Simulation summary

## Sb4S3Te3 (Cm), sheet, 2 layers
HSE06@PBE results
calculated bandgap energy: 0.56 eV

## NiAu (R-3m, #166)
GGA-PBE results
largest on-site spin moment: 0.457 μ_B

## FeCoAl2 (Fm-3m, #225)
WC results
calculated bandgap energy: 0.00 eV

## ordered InSb0.5As0.5 (P-4m2, #115), Cu(i)[0], 32-atom host supercell, chemical potentials taken from the elemental phases
PET-OMAD-S (machine-learned potential) results
E_f: 0.90 eV

## YAlO3 (R-3c, #167), (11-20) surface plane, film 10.5 angstroms in thickness
HSE06@PBE results
calculated smallest direct gap: 5.803 eV

## B2 CsI
PW91 results
calculated largest energy gap near the Fermi level: 3.690 eV
calculated energy separation between the highest filled and lowest empty states: 3.690 eV
measured: band gap = 6.2 eV

## gamma-Ge3N4 (Fd-3m, #227)
GLLB-SC results
remark: doubtful
directionally averaged hole effective mass (harmonic mean): 0.904 mₑ

## rock-salt LuS, (110) surface plane, film 5.6 angstroms in thickness
GGA-PBE results
remark: doubtful
density of states within about 0.2 eV of the Fermi energy: 0.683 states/eV per atom